Computed values

crystal; symmetry; measured; functional; volume [Å³ per atom]
CoNi5; P-62m; -; r²SCAN; 10.5
Ti2MoAs5; C2/m; -; r²SCAN+rVV10; 17.8
monoclinic Sr2FeWO6; -; volume 12.57 Å³/atom (diffraction); r²SCAN+U; 12.7
Fe2Au5As3; Pmn21; -; r²SCAN+rVV10; 16.2
Zn3HfPN5; Cm; -; r²SCAN+rVV10; 11.0
Cu4WO5; P42/mcm; -; r²SCAN; 12.8
Sr2AgF7; P21; -; r²SCAN; 14.4
Cs2InSbCl6; Fm-3m; -; r²SCAN; 35.0
Sn2Ge; P-3; -; r²SCAN; 31.0
TeI2; P42/mnm; -; r²SCAN+rVV10; 48.5
LiThNpO6; Pbcn; -; r²SCAN; 13.0
Sr3SnOS4; Cmc21; -; r²SCAN; 24.5
YRuVO6; P2/c; -; r²SCAN; 11.3
RuV2O5; P2/c; -; r²SCAN+U; 10.4
Ga2O; P21/c; -; r²SCAN; 15.9
SrCr3Ga5; P4/nmm; -; r²SCAN; 17.9
Ir4B; Pmmn; -; r²SCAN; 13.2
LaPd6Si3; P-6m2; -; r²SCAN; 16.4
SrSb2Te4; Cmcm; -; r²SCAN; 34.7
TiW2O7; P-1; -; r²SCAN+U+rVV10; 11.2
W2CrCu3; P4mm; -; r²SCAN; 13.5
Sc3Si4Bi3; Pmmm; -; r²SCAN+rVV10; 21.3
CsKP2; P212121; -; r²SCAN+rVV10; 31.3
LiAl(SeO4)2; P-4; -; r²SCAN; 16.0
MgSb2SiTe6; P-3; -; r²SCAN+rVV10; 31.3
Zn2MoSiN4; Pc; -; r²SCAN; 10.4
CaZr5C3; P2/c; -; r²SCAN; 18.7
TlCu2Se2; P-3m1; -; r²SCAN+rVV10; 21.3
AlVO(BO3); P21/c; -; r²SCAN+U; 9.1
VWN3; P3m1; -; r²SCAN; 9.1
KMn2P2; I4/mmm; -; r²SCAN; 20.9
CuCdO2; P2/c; -; r²SCAN+U; 11.7